First-principles data

When AgMg2AlS4 (space group I-42m, no. 121) is calculated with G0W0 with spin-orbit coupling, the calculated energy gap is 4.1 eV. When Zn3WN4 (space group Pmm2) is calculated with HSE06, the calculated energy gap is 1.8 eV. Measurements on Zn3WN4 (Pmn21) find a band gap of 4.0 eV (powder, diffuse reflectance). When Sr3V5O12 (space group Ia-3d, no. 230) is calculated with HSE06, the calculated energy gap is 1.7 eV. When SrMg2N2 (space group P-3m1) is calculated with G0W0 with spin-orbit coupling, the calculated energy gap is 3.4 eV. We ran HSE06 on MgZnTeSe (space group P3m1, no. 156) and found that its calculated energy gap is 2.5 eV. When Ca23Ge4AsO32 (space group P1) is calculated with HSE06, the calculated energy gap is 1.6 eV. When Ba2Sn3O8 (space group C2/m, no. 12) is calculated with r2SCAN, the calculated energy gap is 2.9 eV. When Mg3MnTe4 (space group I-42m) is calculated with HSE06, the calculated energy gap is 3.2 eV. When Ba8PbW16O51(TeO3)7 (space group Cm, no. 8) is calculated with HSE06, the calculated energy gap is 2.9 eV. We ran r²SCANh on SrMg28CdZn2O32 (space group I4/mmm, no. 139) and found that its calculated energy gap is 4.7 eV. When ScVO3 (space group Ibca) is calculated with HSE06, the calculated energy gap is 2.5 eV. We ran HSE06 on K2V3O8 (space group P4bm, no. 100) and found that its calculated energy gap is 2.9 eV. In the lab, it shows an optical gap of 0.5 eV (in the basal plane, ab-plane reflectance with Kramers-Kronig analysis). When NaTbZnSe3 (space group Cmcm, no. 63) is calculated with r²SCAN+rVV10 (remark: 4f levels left out), the calculated energy gap is 2.4 eV. When Mg2HgCdS4 (space group Pc) is calculated with HSE06, the calculated energy gap is 2.8 eV. When In2TeS5 (space group P1, no. 1) is calculated with an optimally tuned hybrid with spin-orbit coupling, the calculated energy gap is 2.9 eV. We ran HSE06 with spin-orbit coupling on Sr3Al2N4 (space group Pnna, no. 52) and found that its calculated energy gap is 3.0 eV. When β-Al2TiO5 (space group Cmcm) is calculated with evGW0, the calculated energy gap is 6.3 eV. When Sr2ScNbO6 (space group P21/c) is calculated with HSE06, the calculated energy gap is 4.6 eV. We ran DD-RSH-CAM with spin-orbit coupling on Al2SiTe (space group I-42d, no. 122) and found that its calculated energy gap is 1.5 eV. We ran r2SCAN on V2CrRe (space group Fm-3m) and found that its calculated energy gap is 0.0 eV. When barium calcium tungstate (space group I4/m, no. 87) is calculated with r2SCAN, the calculated energy gap is 3.3 eV. As measured, it has a band gap of 3.6 eV (powder, diffuse reflectance). When BiAsSe3 (space group Pnma, no. 62) is calculated with HSE06, the calculated energy gap is 0.9 eV. We ran HSEsol on BeB2C2 (space group Pmmn) and found that its calculated energy gap is 1.0 eV. We ran HSE06 on Cd2GeTe4 (space group I-4, no. 82) and found that its calculated energy gap is 1.3 eV.